DFT results

1. Mg3Si4O10(O2) (Cc): r2SCAN+rVV10 (remark: without LO-TO splitting) highest Γ-point phonon frequency 1103 cm-1
2. CrSnO(BO3) (Pnma): r2SCAN+U (remark: without LO-TO splitting) highest Γ-point phonon frequency 1340 cm-1
3. Ga2AlCrS6 (C2/c): r²SCAN (remark: without LO-TO splitting) highest Γ-point phonon frequency 404 cm-1
4. BaZn2Si2O7 (Cmcm): r²SCAN (remark: without LO-TO splitting) highest Γ-point phonon frequency 1028 cm-1
5. Co3FeSe4 (Cm): r2SCAN+U (remark: without LO-TO splitting) highest Γ-point phonon frequency 270 cm-1
6. HoHSe (P-6m2): r²SCAN (remark: without LO-TO splitting) highest Γ-point phonon frequency 1105 cm-1
7. MnTi2GeO6 (R3): r2SCAN+U (remark: without LO-TO splitting) highest Γ-point phonon frequency 673 cm-1
8. MnSbF4 (I41/amd): r2SCAN+U (remark: without LO-TO splitting) highest Γ-point phonon frequency 437 cm-1
9. LaCoO3 (R-3c): r2SCAN+U (remark: without LO-TO splitting) highest Γ-point phonon frequency 686 cm-1 [measured: highest zone-centre phonon 677 cm⁻¹ (Raman)]
10. NaMoF6 (C2/m): r2SCAN+U (remark: has imaginary modes; without LO-TO splitting) highest Γ-point phonon frequency 684 cm-1
11. La2GeS5 (P21/c): r²SCAN (remark: without LO-TO splitting) highest Γ-point phonon frequency 431 cm-1
12. Sr3ZrTi2O9 (P-3m1): r²SCAN (remark: has imaginary modes; without LO-TO splitting) highest Γ-point phonon frequency 853 cm-1